alpha-GaN / PET-MAD-S 1.6 (machine-learned potential) / arithmetic mean of the Voigt and Reuss shear moduli 109.6 GPa / Hill Young's modulus E$_H$ 275.4 GPa / single-crystal elastic constant C11 348.8 GPa / single-crystal elastic constant C12 126.9 GPa / single-crystal elastic constant C13 91.42 GPa / single-crystal elastic constant C33 381.0 GPa [observed: shear modulus 120 GPa (isotropic average), Young's modulus 287 GPa (wurtzite), C11 390 GPa (wurtzite), C12 145 GPa (wurtzite), C13 106 GPa (single crystal, 300 K), C33 398 GPa (wurtzite, single crystal, bulk)]